Calculated properties

compound & symmetry & case & method & remark & result & experiment \\
\hline
trigonal PbMnZnF₆ & P312 & - & PBEsol & - & lattice constant a 5.456 Å; lattice constant c 5.182 Å; density 5.487 g/cm³; mean distance to the nearest neighbour 2.097 Å & - \\
NbMoMgC & P-3m1 & - & PET-OMAD-S (machine-learned potential) & - & elastic constant C44 72.27 GPa; Poisson's ratio (Hill average) 0.238; longitudinal speed of sound in a polycrystal 6.014 km/s; transverse speed of sound in a polycrystal 3.527 km/s; elastic Debye temperature 474.0 K & - \\
orthorhombic CdCoRhO₄ & Pnma & - & r2SCAN & - & net moment 0.0 μB per atom & - \\
hexagonal InGaS₃ & P6₁ & -1% biaxial strain in the (0001) plane & WC & - & calculated band gap 2.1 eV & unstrained InGaS3 (P61): band gap 2.73 eV (imaging spectroscopic ellipsometry) \\
monoclinic C₄H₁₄I₂CoN₂O₆ & P2₁/c & - & HISS & - & hole mass (harmonic mean over directions) 1.720 m_e; largest spin moment on one atom 2.714 μB & - \\
Ba2SbBr & R-3m & - & SevenNet-l3i5 (machine-learned potential) & - & lowest optical phonon at the zone centre (negative if imaginary) 48.97 cm⁻¹ & - \\
rhombohedral HgAl₄Sb₄Te & R3m & - & PBEsol & - & lattice constant a 4.397 Å; lattice constant c 54.19 Å; density 5.069 g/cm³; mean distance to the nearest neighbour 2.671 Å & - \\
K2Te5 & C2/m & - & PBEsol & - & lowest optical phonon at the zone centre (negative if imaginary) 41.94 cm⁻¹ & - \\
ReTe2 & P-6m2 & - & mBEEF & - & density of states within about 0.2 eV of the Fermi level 0.699 states/eV per atom & - \\
cubic Pt₇Ni & Fm-3m & -1% uniaxial strain along [111] & HSEsol & - & density of states within about 0.2 eV of the Fermi level 0.547 states/eV per atom; spin polarisation near the Fermi level -7.75 %; largest spin moment on one atom 1.484 μB & - \\
rhombohedral KNCO & R3m & - & LDA & - & mean electronic relative permittivity 2.084; long-wavelength refractive index (mean over directions) 1.444; birefringence (extraordinary less ordinary index) 0.228 & - \\
tetragonal RaCrS₂ & P4/nmm & spins alternating (110) planes & PBEsol & - & net moment 0.0 μB per atom & - \\
cubic NbCo₂Si & Fm-3m & - & SCAN & - & net moment 0.7 μB per atom & - \\
hexagonal Ta₃ReS₈ & P-6m2 & - & MACE-MPA-0 (machine-learned potential) & doubtful: it includes the strain energy of another functional's geometry & energy of formation -0.9 eV per atom & - \\
NbMoO5 & Pmma & - & PBEsol & - & energy of formation -2.3 eV per atom & - \\
tetragonal RbAgF₃ & I4/mcm & - & PBEsol & - & energy of formation -1.9 eV per atom & - \\